{"formula": "hexagonal Gd2O3", "sg": "P-3m1", "case": "-1.5% uniaxial strain along [1-100]", "xc": "SevenNet-0 (machine-learned potential)", "volume [Å³/atom]": 14.4, "experiment": "unstrained Gd2O3 (Ia-3): volume 15.70 Å³/atom (diffraction)"}
{"formula": "BaPbN2C2S2Cl2", "sg": "Pm, No. 6", "case": "-1.6% axial strain in the [010] direction", "xc": "WC", "conduction-band effective mass [m_0]": 0.82}
{"formula": "BiAlO3", "sg": "R3m, No. 160", "case": "-0.75% axial strain in the [11-20] direction", "xc": "DFT-PBE", "cell length c [angstrom]": 6.793, "mass per unit volume [g/cc]": 8.233, "avg. NN distance rNN [angstrom]": 1.958, "d_min(Bi–first shell) [angstrom]": 2.284, "largest Bi–ligand distance in the first coordination shell [angstrom]": 2.303, "mean transverse normal strain [%]": 0.257, "experiment": "unstrained BiAlO3 (perovskite, R3c): density 8.201 g/cm³ (from unit-cell volume)"}
{"formula": "Ta2NbTiN4", "sg": "P3m1", "xc": "DFT-PBE", "density of states N(E) averaged over approximately EF ± 0.4 eV [states/eV per atom]": 0.307}
{"formula": "MgCu2O3", "sg": "P3m1", "case": "at 16 GPa", "xc": "DFT-PBE", "density of states N(E) averaged over approximately EF ± 0.2 eV [states/eV per atom]": 0.805}
{"formula": "rock-salt ZrC", "sg": "Fm-3m", "case": "+1.5% uniaxial strain along [001]", "xc": "DFT-PBEsol", "density of states N(E) averaged over approximately EF ± 0.2 eV [states/eV per atom]": 0.156, "mean magnitude of the group velocity on the Fermi surface [10⁵ m/s]": 5.480}
{"formula": "BiSbSe3", "case": "two-dimensional crystal, in-plane strain: +1%, biaxial", "xc": "DFT-HSE06", "computed Eg [eV]": 1.08}
{"formula": "Mg3ZnO4", "sg": "P4/mmm, No. 123", "xc": "PBE+D3", "computed Eg [eV]": 2.56}